DFT results

ordered Sc$_{0.75}$Ga$_{0.25}$N (I4/mmm, #139), under 10 GPa pressure by DFT-PBEsol → calculated direct band gap 0.390 eV
gallium aluminum phosphide (GaAl$_{2}$P$_{3}$) (P3m1, #156) by DD-PBE0 → calculated direct band gap 2.820 eV
strontium telluride (SrTe$_{2}$) (C2/c, #15) by B3PW91 → calculated direct band gap 1.303 eV
CdI2-type SnSe$_{2}$, under biaxial strain of +3% in the (0001) plane, other dimensions fixed by evGW0@r²SCAN → calculated direct band gap 1.417 eV; vs measured: unstrained SnSe2 (CdI2 type, P-3m1): smallest direct gap 1.62 eV (single crystal, 300 K, forbidden direct transitions, optical absorption edge)
chalcostibite CuSbS$_{2}$ (Pnma, #62), +1% axial strain in the [001] direction by DFT (LDA) → calculated direct band gap 0.735 eV; vs measured: unstrained CuSbS2 (orthorhombic chalcostibite, Pnma): smallest direct gap 1.41 eV (powder, UV-VIS-NIR diffuse reflectance)
ordered AlAs$_{0.25}$Sb$_{0.75}$ (P$\bar{4}$m2, #115) by DFT-HSE06 → calculated direct band gap 1.525 eV
magnesium aluminum titanium oxide (MgAl$_{2}$TiO$_{6}$) (R3, #146) by DFT-HSE06 → calculated direct band gap 5.386 eV
In$_{6}$AlP$_{4}$As$_{3}$ (R3m, #160) by DFT-r2SCAN → calculated direct band gap 0.789 eV
wurtzite BeO (P63mc), +3.6% shear strain between [11-20] and [0001] by DFT-PBEsol → calculated direct band gap 7.365 eV; vs measured: unstrained BeO (wurtzite, P63mc): band gap 10.6 eV
ordered Sc$_{0.4}$In$_{0.2}$Ga$_{0.4}$N (I4mm, #107), same cell size and shape as Sc$_{2}$InAl$_{2}$N$_{5}$ by DFT-HSE06 → calculated direct band gap 2.053 eV
Li$_{2}$TeF$_{6}$ (P$\bar{3}$1m, #162) by DFT (LDA) → calculated direct band gap 4.306 eV
scandium oxide (ScO$_{2}$) (C2/m, #12) by optB88-vdW → calculated direct band gap 3.447 eV
Al3BN2P2 (Pm) by DFT-HSE06 → calculated direct band gap 0.724 eV
B4PAs2Sb (Pmm2), +0.5% biaxial strain in the (100) plane by DFT-HSE06 → calculated direct band gap 1.367 eV
RbSnAlF6 (P1), fixed CsSnAlF6 cell by DFT-HSE06 → calculated direct band gap 6.101 eV
Sb2S3 (P-1) by DSH → calculated direct band gap 2.869 eV; vs measured: Sb2S3 (Pnma): smallest direct gap 1.72 eV (single crystal, direct, optical absorption)
Sn$_{3}$Si$_{2}$Ge (Imm2, #44), -1.5% (001) biaxial strain by DFT-HSE06 → calculated direct band gap 0.996 eV, strain energy 4.547 meV atom⁻¹, ⟨σ$_{∥}$⟩ (tension positive) -1.775 GPa
CsScGeBr6 (P312) by DFT-HSE06 → calculated direct band gap 3.893 eV
ordered MgSe$_{0.5}$Te$_{0.5}$ (I$\bar{4}$2d, #122), under 4.5 GPa pressure by DFT-HSE06 → calculated direct band gap 3.601 eV
magnesium yttrium gallium oxide (MgYGaO$_{4}$) (Imma, #74) by evGW0@r²SCAN → calculated direct band gap 5.007 eV
strontium hafnium oxide (SrHfO$_{3}$) (Cmcm, #63), -1.5% (010) biaxial strain by DFT-PBEsol → calculated direct band gap 4.037 eV; vs measured: SrHfO3 (Pnma): band gap 6.1 eV (film, spectroscopic ellipsometry)
magnesium nickel thorium nitride (MgNiTh$_{2}$N$_{4}$) (Pmm2, #25) by DFT-HSE06 (remark: doubtful) → calculated direct band gap 0.872 eV
BaHfP$_{2}$O$_{8}$ (P$\bar{3}$m1, #164) by HSE12 → calculated direct band gap 6.975 eV
bismuth gallium oxide (BiGaO$_{3}$) (Cm, #8), +2% (001) biaxial strain by DFT-HSE06 → calculated direct band gap 4.423 eV, strain energy 5.699 meV atom⁻¹, ⟨σ$_{∥}$⟩ (tension positive) 3.557 GPa